First-principles data

Q: What does DFT-LDA give for YScAl2N4 (space group Pmm2) (-4.5% uniaxial strain along [100])?
A: The theoretical minimum direct band gap is 0.644 eV.

Task: estimate the DFT (PBEsol) result for NiAs-type MnSe (space group P63/mmc) (+0.5% uniaxial strain along [1-100]).
Answer: net magnetization 0.00 Bohr magnetons per atom

Task: estimate the PET-OMAD-S (machine-learned potential) result for Hg<sub>5</sub>S<sub>3</sub>Se<sub>2</sub> (space group I-4m2).
Answer: bulk elastic modulus 54 GPa

Q: What does PBE+D3 give for a sheet of InSbTe3 (remark: doubtful)?
A: The electron affinity is 4.55 eV.

Task: estimate the PET-OMat-S (machine-learned potential) result for HfZrTiN3 (space group P3m1) (+0.8% uniaxial strain along [11-20]).
Answer: strain energy E<sub>s</sub> 0.733 meV atom⁻¹ and axial stress under uniaxial loading (tensile positive) 2.603 GPa

Task: estimate the DFT (PBE) result for hcp Fe (space group P63/mmc) (+1.5% biaxial strain in the (0001) plane).
Answer: V/N 10.4 A^3/atom
When unstrained Fe (Im-3m) is measured, the volume is 11.84 Å³/atom (diffraction).

Q: What does DFT (PBE) give for ZrSiC<sub>2</sub> (space group P6<sub>3</sub>mc)?
A: The harmonic average of the effective mass of holes over crystal directions is 0.692 m_e.

Task: estimate the DFT (PBE) result for Sn<sub>4</sub>GeS<sub>3</sub>Te<sub>2</sub> (space group R3m) (under biaxial strain of -0.5% in the (0001) plane).
Answer: lattice parameter along the a axis 4.205 Å, cell length c 53.02 Å, mass density 5.515 g/cc, nearest-neighbor distance averaged over all atoms 2.888 Å, min. S–1NN distance 2.716 Å and maximum distance from S to its first-shell neighbors 3.080 Å

Q: What does PBE+U give for CoF2 (space group P42/mnm)?
A: The maximum site-projected spin moment is 2.750 μB.
Measurements on it find an ordered moment of 2.57 μB (for Co, at a low temperature).

Task: estimate the vdW-DF-cx result for Cd2Ga2O5 (space group P-3m1) (remark: doubtful: it includes the strain energy of another functional's geometry).
Answer: formation energy from the elements -1.51 eV/atom

Task: estimate the DFT (PBE) result for rhombohedral BiAlO3 (space group R3c).
Answer: V/N 11.5 A^3/atom

Task: estimate the vdW-DF2 result for HfZr4CN4 (space group R3m) (-1.5% biaxial strain in the (0001) plane).
Answer: density of states within about 0.2 eV of the Fermi energy 0.317 states/eV per atom

Task: estimate the WC result for ZrNiSi<sub>2</sub> (space group P4/mmm) (in the TiNiSi<sub>2</sub> lattice).
Answer: density of states within about 0.2 eV of the Fermi energy 0.390 states/eV per atom, average electron speed at the Fermi level 5.322 10⁵ m/s and maximum site-projected spin moment 0.000 μB

Task: estimate the DFT (PBE) result for Ba2LiScO4 (space group P4/mmm) (+0.5% biaxial strain in the (001) plane).
Answer: theoretical bandgap energy 1.89 eV

Task: estimate the SevenNet-l3i5 (machine-learned potential) result for TiNbSi4 (space group F222).
Answer: G<sub>VRH</sub> 69.17 GPa and VRH Young's modulus 181.4 GPa

Task: estimate the DFT (PBEsol) result for Mg<sub>2</sub>CdHgTe<sub>4</sub> (space group Cm) (under biaxial strain of -1.5% in the (001) plane).
Answer: lattice parameter along the a axis 14.97 Å, unit cell dimension b 4.526 Å, cell length c 8.017 Å, mass density 5.400 g/cc, nearest-neighbor distance averaged over all atoms 2.781 Å and min. Te–1NN distance 2.766 Å

Task: estimate the DFT (PBE) result for chalcopyrite ZnGeAs<sub>2</sub> (space group I-42d).
Answer: lattice parameter along the a axis 5.750 Å, cell length c 11.37 Å, mass density 5.089 g/cc, nearest-neighbor distance averaged over all atoms 2.480 Å and shortest interatomic distance involving Zn 2.479 Å
Measurements on it find a = 5.672, c = 11.153 Å (chalcopyrite, 298 K) and a density of 5.26 g/cm³ (298 K, pycnometry).

Task: estimate the PBE+U+SOC result for CaLaTi<sub>2</sub>O<sub>6</sub> (space group Fm-3m) (external pressure of 1.5 GPa).
Answer: V/N 12.0 A^3/atom

Q: What does DFT (PBEsol) give for RbMg4ScAs4 (space group P2/m) (+3% biaxial strain in the (001) plane)?
A: The maximum distance from Rb to its first-shell neighbors is 3.721 Å and the lattice strain Δd/d<sub>0</sub> of the (001) planes is -1.987 %.

Task: estimate the DFT (PBE) result for wurtzite ZnSe (space group P6<sub>3</sub>mc) (under biaxial strain of +2% in the (0001) plane) (remark: without LO-TO splitting).
Answer: highest optical phonon frequency at Γ 201 cm^-1
In experiments on unstrained ZnSe (zinc blende, F-43m), the highest zone-centre phonon is 205 cm⁻¹ (powder, 300 K, Raman scattering).

Q: What does DFT-LDA give for InTe (space group P63/mmc) (remark: without LO-TO splitting)?
A: The highest optical phonon frequency at Γ is 215 cm^-1.

Q: What does DFT (PBE) give for CaZn<sub>2</sub>N<sub>2</sub> (space group P-3m1) (in the SrZn<sub>2</sub>N<sub>2</sub> lattice) (remark: doubtful: the gap is so narrow that the bands may be inverted)?
A: The conduction-band effective mass is 0.05 m_e.

Task: estimate the revPBE result for AlPO<sub>4</sub> (space group I-4) ([110] axis strained by +2.4%, remaining dimensions unchanged).
Answer: harmonic average of the effective mass of holes over crystal directions 3.352 m_e

Q: What does DFT (PBEsol) give for LuLiH<sub>2</sub>F<sub>2</sub> (space group R3m) (external pressure of 8 GPa)?
A: The V/N is 10.1 A^3/atom.